We ran AM05 on Au2 Mn1 (I4/mmm) (+3% equibiaxial strain in (001), other strain components zero) and found that its density of states within about 0.2 eV of the Fermi level is 0.354 states/eV per atom, its mean Fermi velocity is 7.512 10⁵ m/s, its spin polarisation near the Fermi level is -9.84 %, its largest spin moment on one atom is 3.840 μB, its energy relative to the unstrained cell is 24.29 meV/atom and its mean in-plane stress, positive in tension is 7.687 GPa. As measured, unstrained Au2 Mn1 (CaC2 type, I4/mmm) has an ordered moment of 3 μB (for Mn). When fcc Pd is calculated with LAK, the density of states within about 0.2 eV of the Fermi level is 2.183 states/eV per atom, the mean Fermi velocity is 2.632 10⁵ m/s, the shear modulus (Hill average) is 24.64 GPa, the Young's modulus (Hill average) is 69.56 GPa, the elastic constant C11 is 144.1 GPa and the elastic constant C12 is 123.9 GPa. In experiments on Pd (Fm-3m), the shear modulus is 43 GPa (polycrystal, coarse-grained, fully dense), the Young's modulus is 123 GPa (fcc), the C11 is 221 GPa (fcc, single crystal) and the C12 is 176 GPa (single crystal, 300 K). We ran PBEsol+D3(BJ) on Cu2 In3 (C2/m) (P = 5 GPa) and found that its density of states within about 0.2 eV of the Fermi level is 0.340 states/eV per atom. When Cr3Si-type V₃Pt (under biaxial strain of +1.5% in the (110) plane) is calculated with DFT-PBE, the density of states within about 0.2 eV of the Fermi level is 1.410 states/eV per atom, the energy relative to the unstrained cell is 6.701 meV/atom and the mean in-plane stress, positive in tension is 5.223 GPa. We ran DFT-r2SCAN on In2 Li1 Ru1 (Fm-3m) and found that its density of states within about 0.2 eV of the Fermi level is 0.493 states/eV per atom and its mean Fermi velocity is 6.566 10⁵ m/s. We ran DFT-PBE on Ag7 Nb1 (Im-3m) and found that its density of states within about 0.2 eV of the Fermi level is 1.655 states/eV per atom. When CsCl-type AlIr is calculated with DFT-PBEsol (remark: doubtful), the density of states within about 0.2 eV of the Fermi level is 0.258 states/eV per atom. We ran PBE+rVV10L on Co3 Ge1 Pd1 Si3 (R3) (uniaxial [0001] strain of -1.2%) and found that its density of states within about 0.2 eV of the Fermi level is 0.437 states/eV per atom. When As1 Ga1 In1 N1 (R3m) is calculated with optB88-vdW, the density of states within about 0.2 eV of the Fermi level is 0.301 states/eV per atom. When Mo1 Si4 Zr3 (Pm) (lattice fixed to that of Ti₃MoSi₄) is calculated with DFT-PBE, the density of states within about 0.2 eV of the Fermi level is 0.505 states/eV per atom. We ran AM05 on Co1 Ni1 Si6 Ti1 (P3m1) (uniaxial [1-100] strain of -2%) (remark: doubtful: the average over energy may be far from the value at the Fermi level itself, and can even change the other way) and found that its density of states within about 0.2 eV of the Fermi level is 0.246 states/eV per atom. We ran r2SCAN+rVV10 on Ag2 Li1 Sn1 (Fm-3m) (lattice fixed to that of LiPd₂Sn) and found that its density of states within about 0.2 eV of the Fermi level is 0.195 states/eV per atom and its mean Fermi velocity is 13.73 10⁵ m/s. When S1 Zr1 (P4/nmm) (under biaxial strain of -2.25% in the (001) plane) is calculated with rev-vdW-DF2, the density of states within about 0.2 eV of the Fermi level is 0.647 states/eV per atom and the mean in-plane stress, positive in tension is -4.296 GPa. We ran DFT (LDA) on Al2 C1 Ge1 Mg1 (P3m1) (under uniaxial strain of +2.4% in the [0001] direction, other dimensions fixed) and found that its density of states within about 0.2 eV of the Fermi level is 0.204 states/eV per atom, its energy relative to the unstrained cell is 3.414 meV/atom and its uniaxial stress, positive in tension is 2.532 GPa. When Ge1 Nb1 Si1 W1 (Pmm2) is calculated with DFT-PBEsol, the density of states within about 0.2 eV of the Fermi level is 0.531 states/eV per atom. When Ge2 Pb1 Sn1 (Pmn2₁) is calculated with DFT-PBEsol, the density of states within about 0.2 eV of the Fermi level is 0.121 states/eV per atom.